Computed values

| Crystal | Symmetry | System | experiment | Functional | Remark | Result |
|---|---|---|---|---|---|---|
| cubic RhCu2Al | F-43m, #216 | - | - | MACE-MPA-0 (machine-learned potential) | - | GH 39.22 GPa; E_Hill 108.8 GPa; elastic stiffness c11 171.7 GPa; elastic stiffness c12 155.2 GPa; elastic stiffness c44 94.89 GPa; Poisson's ratio (Voigt–Reuss–Hill average) 0.387 |
| Heusler HfPd2Sn | - | (001) biaxial strain, ε = +0.8% | - | HSE06 | - | mean atomic volume 17.7 Å³ per atom |
| trigonal AgTlSnCl6 | P312, #149 | - | - | PBEsol | - | formation energy from the elements -0.90 eV/atom |
| rhombohedral SbOF | R-3m, #166 | - | - | HSE06 | doubtful: two programs disagree under PBEsol | lattice constant c 20.98 Å |
| monoclinic LiCuGa2Se2S2 | C2, #5 | - | - | PBEsol | - | theoretical minimum direct energy gap 1.290 eV |
| trigonal CuLuSe2 | P3m1, #156 | at the lattice parameters of CuGaSe2 | - | PBEsol | - | theoretical band-gap energy 0.31 eV |
| tetragonal TiV2 | I4/mmm, #139 | - | - | PBEsol | - | mean atomic volume 14.2 Å³ per atom |
| Cd2AlNO2 | Cmc21 | - | - | PBEsol | - | bulk modulus 131 GPa |
| triclinic Ge3C5 | P1, #1 | - | - | PBEsol | - | bulk modulus 135 GPa |
| Al2Ga3Sb2As3 | Cm | - | - | BLYP | doubtful: it includes the strain energy of another functional's geometry | mixing energy relative to Al5Sb2As3 and Ga5Sb2As3 in the Cm structure -5.903 meV/atom |
| trigonal CdZn2S3 | P3m1, #156 | - | - | PBEsol | - | mean atomic volume 21.0 Å³ per atom |
| tetragonal ordered Mg0.2Zn0.8O | I-4m2, #119 | - | Mg0.2Zn0.8O (alloy, Fm-3m): smallest direct gap = 4.73 eV (film, abstract says band gap) | HSE06 | - | theoretical minimum direct energy gap 2.786 eV; hole eff. mass (directional harmonic avg.) 0.890 m_e; GH 46.77 GPa; E_Hill 126.3 GPa; elastic stiffness c11 225.6 GPa; elastic stiffness c12 72.45 GPa |
| tetragonal RbHI2 | I4/mcm, #140 | at the lattice parameters of CsHI2 | - | sX-LDA | - | lowest q = 0 optical phonon frequency ν_opt (minus sign if imaginary) 24.49 cm⁻¹ |
| tetragonal Ca4SnAs | P4/mmm, #123 | - | - | r2SCAN | - | N(E) within ~0.2 eV of EF 0.415 states/eV per atom; unscreened plasma energy averaged over polarisation directions 2.436 eV; intraband plasma energy for polarisation parallel to the basal plane 2.250 eV; intraband plasma frequency ωp (E ∥ c) 2.769 eV; bulk resistivity × MFP, directional mean 34.26 10⁻¹⁶ Ω m²; ab-plane ρ × λ 39.10 10⁻¹⁶ Ω m² |
| monoclinic Ca4Zn2Ni3Ru | Cm, #8 | - | - | PET-OMat-S (machine-learned potential) | - | transverse sound velocity vt of the polycrystalline aggregate 2.433 km/s; Debye temperature from elastic constants 300.2 K |
| cubic InGeSb | P2_13, #198 | - | - | optB88-vdW | doubtful: it includes the strain energy of another functional's geometry | formation energy from the elements 0.21 eV/atom |
| cubic Cu3AsS4 | P-43m, #215 | (001) biaxial strain, ε = +0.8% | - | PET-OMAD-S (machine-learned potential) | - | energy relative to the unstrained structure 0.546 meV/atom; half-trace of the in-plane stress tensor (compression negative) 0.604 GPa |
| Y2C electride | R-3m, #166 | - | volume = 22.71 Å³/atom (diffraction) | MS-B86bl | - | mean atomic volume 23.4 Å³ per atom |
| monoclinic NaLiAu2Pb2Te4 | P2, #3 | - | - | N12 | - | ⟨ε∞⟩ 11.73; direction-averaged n(0) 3.425 |
| rhombohedral CdHg4Zn3S8 | R3m, #160 | - | - | Stillinger-Weber (force field) | - | GH 29.77 GPa; E_Hill 79.58 GPa; elastic stiffness c11 126.8 GPa; elastic stiffness c12 59.61 GPa; elastic stiffness c13 57.34 GPa; elastic stiffness c33 127.6 GPa |
| cubic Cs2KLuCl6 | Fm-3m, #225 | - | - | r2SCAN | without LO-TO splitting | highest phonon wavenumber at q = 0 (without LO–TO splitting) 293 cm⁻¹ |
| orthorhombic MgLa2O4 | Cmce, #64 | - | - | PBEsol | - | theoretical band-gap energy 3.30 eV |
| rhombohedral Cd2Be3S3Se2 | R3m, #160 | - | - | HSE06 | - | lowest q = 0 optical phonon frequency ν_opt (minus sign if imaginary) 33.52 cm⁻¹ |
| tetragonal Ga4PAs2Sb | I-4, #82 | -3% strain along [110], no Poisson relaxation | - | SevenNet-0 (machine-learned potential) | without LO-TO splitting | highest phonon wavenumber at q = 0 (without LO–TO splitting) 318 cm⁻¹ |
| Sr3Ti2ZrO9 | P-3m1 | - | - | rigid-ion Morse (force field) | - | mean atomic volume 12.8 Å³ per atom |
| orthorhombic Si4CGe3 | Amm2, #38 | - | - | PET-OMAD-S (machine-learned potential) | without LO-TO splitting | highest phonon wavenumber at q = 0 (without LO–TO splitting) 651 cm⁻¹ |
| alpha-KHF2 | I4/mcm | - | volume = 13.68 Å³/atom (diffraction) | PBEsol | - | mean atomic volume 13.4 Å³ per atom |
| cubic HfPd3 | Pm-3m, #221 | - | HfPd3 (P63/mmc): volume = 15.57 Å³/atom (diffraction) | optB86b-vdW | - | mean atomic volume 15.7 Å³ per atom |
| monoclinic GaAl6Sb3As4 | C2/m, #12 | - | - | r2SCAN | - | formation energy from the elements -0.10 eV/atom |
| monoclinic Mg4CdZnO6 | C2/m, #12 | - | - | r²SCAN+D3(BJ)-ATM | - | mean atomic volume 9.9 Å³ per atom |
| tetragonal WAl2Cu | P4/mmm, #123 | - | - | PBEsol | without LO-TO splitting | highest phonon wavenumber at q = 0 (without LO–TO splitting) 299 cm⁻¹ |
| orthorhombic Be2SiCN4 | I2_12_12_1, #24 | - | - | BLYP | - | theoretical band-gap energy 3.88 eV |